Computed values

crystal  symmetry  system  measured  theory  remark  result
monoclinic Ga2Al2SnO8  C2/m  +2% biaxial strain in the (100) plane  -  r²SCAN  doubtful  hole mass (harmonic mean over directions) 3.041 m_e
tetragonal TaSi5Ge6  P-4m2  at 4 GPa  -  GGA-PBEsol  -  theoretical band gap 0.00 eV
tetragonal ZrVNiSi2  I-4m2  -  -  GGA-PBEsol  -  energy of formation -0.60 eV/atom
tetragonal ordered Sn0.25Si0.25Ge0.5  P-4m2  -2% uniaxial strain along [100]  -  LDA  -  volume 23.8 Å³/atom
NiAg2In  P3m1  -  -  GGA-PBE  -  density of states within about 0.2 eV of the Fermi level 0.524 states/eV per atom; mean Fermi velocity 5.540 10⁵ m/s
trigonal TiSn4S8Se2  P3m1  -  -  PBE+D3(BJ)  -  density 4.650 g/cm³; mean distance to the nearest neighbour 2.572 Å; lattice constant a 3.651 Å; lattice constant c 28.99 Å; mean distance from the Ti site to its 6 nearest neighbours 2.478 Å
BAlNP  R3m  +1% biaxial strain in the (0001) plane  -  r²SCAN  -  theoretical band gap 1.19 eV
rhombohedral ordered GaSe0.5S0.5  R3m  +3.38% shear strain between [1-100] and [0001]  -  PBE+D3(BJ)  -  mean distance to the nearest neighbour 2.407 Å; shortest distance from S to its first shell of neighbours 2.370 Å; longest distance from S to its first shell of neighbours 2.373 Å
WMo2S4Se2  P3m1  +2.25% uniaxial strain along [1-100]  -  PBE0@PBE  -  theoretical smallest direct gap 2.183 eV
Ta2RuNiSi2  R-3m  -  -  PET-OMat-S (machine-learned potential)  -  energy of formation -0.11 eV/atom
rhombohedral BiRuO3  R3c  +1.2% uniaxial strain along [0001]  -  GGA-PBEsol  -  density of states within about 0.2 eV of the Fermi level 0.637 states/eV per atom; energy relative to the unstrained cell 0.658 meV/atom; uniaxial stress, positive in tension 1.687 GPa
tetragonal Sr2RuSnO6  I4/m  -1.2% uniaxial strain along [100]  -  MACE-MPA-0 (machine-learned potential)  not the ground state  energy relative to the unstrained cell 0.890 meV/atom; uniaxial stress, positive in tension -1.810 GPa
hexagonal VSiC2  P63mc  -  -  GGA-PBEsol  -  volume 10.8 Å³/atom
tetragonal CaSn2ZnO4  I4mm  +2% biaxial strain in the (001) plane  -  HSE06@PBE  -  theoretical band gap 2.27 eV
TiSeTe  -  sheet, on the lattice of HfSeTe  -  PW91  doubtful  density of states within about 0.2 eV of the Fermi level 0.250 states/eV per atom
orthorhombic Ta3SbO10  Pmm2  -  -  GGA-PBEsol  -  mean electron mass 0.61 m_e
tetragonal Ba2TiMoO6  P4/mmm  -2.4% uniaxial strain along [110]  -  GGA-PBEsol  -  density of states within about 0.2 eV of the Fermi level 0.240 states/eV per atom; energy relative to the unstrained cell 6.854 meV/atom; uniaxial stress, positive in tension -6.995 GPa
rhombohedral AgGaSeTe  R3m  -  -  r2SCAN+D4  -  density of states within about 0.2 eV of the Fermi level 0.671 states/eV per atom; mean Fermi velocity 4.726 10⁵ m/s
hexagonal BaSrZn2Ge2  P-6m2  -  -  GGA-PBE  -  lowest optical phonon at the zone centre (negative if imaginary) 62.23 cm⁻¹
tetragonal Ga2InAsSb2  I-4m2  -  -  PET-MAD-S 1.6 (machine-learned potential)  -  volume 23.4 Å³/atom
cubic ZrCo2  Fd-3m  -  -  LDA  -  density of states within about 0.2 eV of the Fermi level 1.239 states/eV per atom
NiZnGa2  P-3m1  at 2 GPa  -  AM05  -  density of states at the Fermi level 0.481 states/eV per atom; mean Fermi velocity 8.261 10⁵ m/s
AgHgAsS3  Cc  -3% biaxial strain in the (001) plane  -  LAK  -  hole mass (harmonic mean over directions) 1.055 m_e
YScP2  P4/mmm  -  -  MACE-MPA-0 (machine-learned potential)  -  energy of formation -1.52 eV/atom
rhombohedral Zr3Mn3Bi2  R32  on the lattice of Zr3Mo3Bi2  -  r²SCAN  -  net moment 0.95 μB/atom
orthorhombic MgZn2O3  Cmc21  -  MgZn2O3 (alloy, P63mc): band gap 3.99 eV (film, optical transmission)  PBE0@PBE  -  theoretical band gap 4.04 eV
hexagonal MoReSe4  P-6m2  -  -  PBE+D3(BJ)  -  theoretical band gap 0.00 eV
trigonal Zr5NbN6  P-3m1  -  -  MACE-MPA-0 (machine-learned potential)  -  volume 12.0 Å³/atom
orthorhombic IrSi  -  -  volume 13.99 Å³/atom (diffraction)  LDA  -  volume 13.8 Å³/atom
TaW4  Fmmm  -  -  PET-OMat-S (machine-learned potential)  -  lowest optical phonon at the zone centre (negative if imaginary) 76.28 cm⁻¹
monoclinic AuAl2Bi2  C2/c  -0.5% uniaxial strain along [001]  -  MACE-MPA-0 (machine-learned potential)  -  energy relative to the unstrained cell 0.058 meV/atom; uniaxial stress, positive in tension -0.150 GPa
monoclinic Ta3WC4  P2/m  -  -  GGA-PBEsol  doubtful: it includes the strain energy of another functional's geometry  energy relative to the C2/m order with 42% unlike pairs 0.826 meV/atom